DFT results

At the LDA level, trigonal CaRh$_{2}$O$_{6}$ (P$\bar{3}$1m) shows an average DOS within approximately ±0.2 eV of the Fermi level of 1.062 states/eV per atom and a largest local spin magnetic moment μ$_{spin}$ of 0.000 Bohr magnetons.
At the r2SCAN level, tetragonal AgSc$_{2}$In (P4/mmm) (lattice fixed to that of MgSc$_{2}$In) shows an average DOS within approximately ±0.2 eV of the Fermi level of 0.959 states/eV per atom and an average Fermi velocity of 3.385 10⁵ m/s.
At the HISS level, tetragonal La$_{4}$SnSe$_{3}$ (I4/mmm) shows an average DOS within approximately ±0.2 eV of the Fermi level of 0.329 states/eV per atom, a shear modulus (VRH average) of 38.53 GPa, a Young's modulus (Voigt–Reuss–Hill average) of 97.00 GPa, an elastic stiffness c11 of 163.4 GPa, an elastic stiffness c12 of 18.01 GPa and an elastic stiffness c13 of 18.53 GPa.
According to r2SCAN, tetragonal CuNb$_{2}$Sb$_{3}$ (P$\bar{4}$m2) (+0.75% [001] uniaxial strain) has an average DOS within approximately ±0.2 eV of the Fermi level of 0.557 states/eV per atom, an E$_{strained}$ − E$_{unstrained}$ of 0.683 meV atom⁻¹ and an axial stress under uniaxial loading (tensile positive) of 1.371 GPa.
According to HSE12s, Mg2Er (Fd-3m) has an average DOS within approximately ±0.2 eV of the Fermi level of 0.793 states/eV per atom, a spin polarization near the Fermi level of 31.21 % and a largest local spin magnetic moment μ$_{spin}$ of 3.198 Bohr magnetons. In the lab, Mg2Er (P63/mmc) shows an ordered moment of 7.6 μB (for Er, 3.7 K, neutron powder diffraction).
At the r2SCAN level, orthorhombic Y$_{2}$ZnGa (Amm2) shows an average DOS within approximately ±0.2 eV of the Fermi level of 0.856 states/eV per atom, an average Fermi velocity of 2.989 10⁵ m/s, an isotropically averaged Drude plasma energy of 3.242 eV and an orientation-averaged ρλ product of 18.56 10⁻¹⁶ Ω m².
At the AM05 level, tetragonal BaNbRhAs$_{2}$ (I$\bar{4}$m2) shows an average DOS within approximately ±0.2 eV of the Fermi level of 0.778 states/eV per atom.
According to v2-sregTM, orthorhombic Ca$_{2}$Au (Cmce) has an average DOS within approximately ±0.2 eV of the Fermi level of 0.788 states/eV per atom.
At the r2SCAN level, cubic ScCo$_{3}$C (Pm$\bar{3}$m) shows an average DOS within approximately ±0.2 eV of the Fermi level of 0.445 states/eV per atom, a shear modulus (VRH average) of 103.4 GPa, a Young's modulus (Voigt–Reuss–Hill average) of 269.9 GPa, an elastic stiffness c11 of 412.3 GPa, an elastic stiffness c12 of 139.9 GPa and an elastic stiffness c44 of 85.93 GPa.
According to rev-vdW-DF2, rhombohedral In$_{5}$N$_{4}$P (R3m) (-1.5% [0001] uniaxial strain) has an average DOS within approximately ±0.2 eV of the Fermi level of 0.066 states/eV per atom.
At the optB86b-vdW level, CaZnBi (I4/mmm) shows an average DOS within approximately ±0.2 eV of the Fermi level of 0.297 states/eV per atom.
According to mBEEF, orthorhombic SnCu (Cmcm) has an average DOS within approximately ±0.2 eV of the Fermi level of 0.319 states/eV per atom and an average Fermi velocity of 11.59 10⁵ m/s.
According to HSE06, tetragonal Ca$_{2}$GaSn (P4/mmm) has an average DOS within approximately ±0.2 eV of the Fermi level of 0.307 states/eV per atom and an average Fermi velocity of 10.07 10⁵ m/s.
At the optB88-vdW level, hexagonal Cu$_{3}$Ag$_{3}$Al$_{2}$ (P$\bar{6}$2m) (lattice fixed to that of Au$_{3}$Ag$_{3}$Al$_{2}$) shows an average DOS within approximately ±0.2 eV of the Fermi level of 0.262 states/eV per atom.
At the PBEsol level, cubic HfNbV$_{4}$ (F$\bar{4}$3m) shows an average DOS within approximately ±0.2 eV of the Fermi level of 1.773 states/eV per atom, a shear modulus (VRH average) of 16.30 GPa, a Young's modulus (Voigt–Reuss–Hill average) of 47.44 GPa, an elastic stiffness c11 of 197.1 GPa, an elastic stiffness c12 of 167.8 GPa and an elastic stiffness c44 of 17.48 GPa.
At the HSE06 level, AgZrZn2 (Amm2) (on the lattice of MgZrZn2) shows an average DOS within approximately ±0.2 eV of the Fermi level of 0.478 states/eV per atom and an average Fermi velocity of 4.667 10⁵ m/s.
At the r2SCAN level, orthorhombic VH (Cccm) shows an average DOS within approximately ±0.2 eV of the Fermi level of 0.297 states/eV per atom, an average Fermi velocity of 4.529 10⁵ m/s, an isotropically averaged Drude plasma energy of 4.960 eV and an orientation-averaged ρλ product of 10.71 10⁻¹⁶ Ω m².
At the LDA level, trigonal SnPbGe$_{2}$Te$_{6}$ (P312) shows an average DOS within approximately ±0.2 eV of the Fermi level of 0.375 states/eV per atom.
According to r2SCAN, Pd (+3.6% [110] uniaxial strain) has an average DOS within approximately ±0.2 eV of the Fermi level of 2.062 states/eV per atom, an average Fermi velocity of 3.031 10⁵ m/s, an isotropically averaged Drude plasma energy of 7.414 eV, an orientation-averaged ρλ product of 4.331 10⁻¹⁶ Ω m², an E$_{strained}$ − E$_{unstrained}$ of 5.408 meV atom⁻¹ and an axial stress under uniaxial loading (tensile positive) of 2.678 GPa. When unstrained Pd (Fm-3m) is measured, the plasma energy is 6.5 eV (crystalline, Drude range up to 0.16 eV, damping 0.16 eV, optical).
At the LDA level, tetragonal W$_{2}$Co (I4/mcm) shows an average DOS within approximately ±0.2 eV of the Fermi level of 0.872 states/eV per atom.
At the LDA (VWN) level, tetragonal Y$_{2}$PdAg (P4/mmm) (remark: doubtful) shows an average DOS within approximately ±0.2 eV of the Fermi level of 0.709 states/eV per atom.
At the r2SCAN level, Sc2ZnAl (Pmma) shows an average DOS within approximately ±0.2 eV of the Fermi level of 0.622 states/eV per atom.
At the OFR2 level, LaZrCo2Si2 (P-3m1) shows an average DOS within approximately ±0.2 eV of the Fermi level of 0.775 states/eV per atom.
According to vdW-DF3-opt1, orthorhombic NiCuAl (Cmcm) ((010) in-plane biaxial strain of -1.2%) has an average DOS within approximately ±0.2 eV of the Fermi level of 0.280 states/eV per atom, an E$_{strained}$ − E$_{unstrained}$ of 3.542 meV atom⁻¹ and a half-trace of the in-plane stress tensor (compression negative) of -3.725 GPa.
At the HSE06 level, tetragonal Ti$_{2}$InSi (P4/mmm) shows an average DOS within approximately ±0.2 eV of the Fermi level of 0.319 states/eV per atom.
At the SOGGA level, SrAuSi3 (I4mm) shows an average DOS within approximately ±0.2 eV of the Fermi level of 0.251 states/eV per atom.
At the PBEsol level, orthorhombic MgScInZn (Pmmm) shows an average DOS within approximately ±0.2 eV of the Fermi level of 0.495 states/eV per atom, an average Fermi velocity of 6.230 10⁵ m/s, a shear modulus (VRH average) of 33.34 GPa, a Young's modulus (Voigt–Reuss–Hill average) of 85.73 GPa, an isotropically averaged Drude plasma energy of 5.407 eV and an orientation-averaged ρλ product of 11.60 10⁻¹⁶ Ω m².
At the r²SCAN+SOC level, VW3CN3 (Amm2) shows an average DOS within approximately ±0.2 eV of the Fermi level of 0.397 states/eV per atom.
At the HISS level, gamma''-NbNi$_{3}$ (I4/mmm) (+1% [110] uniaxial strain) shows an average DOS within approximately ±0.2 eV of the Fermi level of 0.257 states/eV per atom, an average Fermi velocity of 6.410 10⁵ m/s, an E$_{strained}$ − E$_{unstrained}$ of 0.984 meV atom⁻¹ and an axial stress under uniaxial loading (tensile positive) of 2.678 GPa.
According to OFR2, rhombohedral MgSnTe$_{2}$ (R$\bar{3}$m) (under an applied pressure of 2 GPa) has an average DOS within approximately ±0.2 eV of the Fermi level of 0.024 states/eV per atom.
According to MS-PBEl, Pb2LaS3 (P-3m1) has an average DOS within approximately ±0.2 eV of the Fermi level of 0.530 states/eV per atom.
At the HISS level, tetragonal LaPtIn$_{3}$ (I4mm) (+2% equibiaxial strain in (001), other strain components zero) shows an average DOS within approximately ±0.2 eV of the Fermi level of 0.377 states/eV per atom, an E$_{strained}$ − E$_{unstrained}$ of 9.365 meV atom⁻¹ and a half-trace of the in-plane stress tensor (compression negative) of 2.878 GPa.